DFT results

[revTPSS] trigonal Cu₂GaAlO₄ (P3̄m1), +0.5% axial strain in the [112̄0] direction: computed minimum direct band gap = 2.177 eV
[PBE] monoclinic SnSi₅C₆ (Cm), (001) biaxial strain, ε = -2.4%: computed minimum direct band gap = 2.707 eV
[PBEsol] monoclinic HfZr₂TiO₈ (Pm): computed minimum direct band gap = 3.495 eV
[r2SCAN+D3(BJ)] trigonal ordered Sn₀.₅Ge₀.₅Se₂ (P3̄m1): computed minimum direct band gap = 0.707 eV
[PBE] monoclinic GeSiN₂O (Cc), (001) biaxial strain, ε = -1.5%: computed minimum direct band gap = 3.886 eV
[PW91] cubic perovskite lead metastannate: computed minimum direct band gap = 2.563 eV; vs experiment: PbSnO3 (Fd-3m): band gap = 2.8 eV (powder, UV-vis diffuse reflectance)
[HSE03] K4PbI6 (Pbam): computed minimum direct band gap = 3.728 eV
[GFN1-xTB (tight binding)] zinc-blende SiGe (F-43m): computed minimum direct band gap = 1.857 eV